DFT results

[DFT (LDA)] GeSc2Se2Te2 in No. 44, (100) face, 5.6-Å-thick slab: conduction band minimum below the vacuum level = 4.36 eV
[DFT-PBE] ScLiSn in F-43m, Pb substituting for Li, 1 in 8: ΔE_sub = 1.25 eV
[DFT-PBEsol] Ag2CuSn in No. 31: formation energy from the elements = 0.01 eV per atom
[MACE-MPA-0+D3(BJ) (machine-learned potential)] HfZrSiGeO8 in No. 119: elastic Debye temperature θD = 564.0 K
[r2SCAN+D3(BJ)] In4TeSeS2 in No. 6: V/N = 29.9 Å³/atom
[DFT-PBEsol] Ti2Ta2C3 in No. 160, neutral missing C atom (site 3 of 3), supercell of 28 atoms (remark: doubtful: the average over energy may be far from the value at the Fermi level itself, and can even change the other way): N(E) within ~0.4 eV of EF = 0.561 states/eV per atom
[DFT (LDA)] C49 TiSi2 (remark: doubtful: it includes the strain energy of another functional's geometry): formation energy from the elements = -0.62 eV per atom; vs measured: TiSi2 (Fddd): formation enthalpy -170.9 kJ/mol, or -0.5904 eV/atom (powder, high-temperature calorimetry)
[PET-MAD-S 1.6 (machine-learned potential)] GaAlAs2 in No. 31: V/N = 22.9 Å³/atom
[DFT-PBE] RhO2 in P42/mnm: lattice constant a = 4.528 Å, c lattice constant = 3.110 Å; vs measured: a = 4.487, c = 3.089 Å (powder X-ray diffraction)
[DFT (LDA)] HgTi3 in No. 221, Zn at the Hg position, 1-in-8 replacement: lattice constant a = 4.022 Å, average of the 12 shortest interatomic distances from the doping site = 2.783 Å, volumetric strain based on volume per atom = -1.077 %
[DFT (LDA)] WMo3 in No. 71, (010) face, 8.9-Å-thick slab: work function φ = 4.94 eV
[PW91] alpha-Si3N4 in P31c, Al substituting for Si (site 1 of 2), 1 in 12 (remark: doubtful: it includes the strain energy of another functional's geometry): ΔE_sub = 1.46 eV
[MACE-MPA-0+D3(BJ) (machine-learned potential)] WSSe in No. 164, ultrathin sheet, thickness of 3 layers: cleavage energy Ecl = 0.56 J m⁻²
[HSE03] InGaTe2 in No. 186: theoretical bandgap energy = 0.50 eV
[PBE+D3(BJ)] W3MoS6Se2 in No. 156, neutral Li in an interstitial position, supercell of 36 atoms: maximum host-atom displacement Δr_max = 0.138 Å
[HSE06@PBE] Bi2InSbS6 in No. 8, ultrathin sheet, thickness of 2 layers (remark: doubtful): conduction band minimum below the vacuum level = 5.03 eV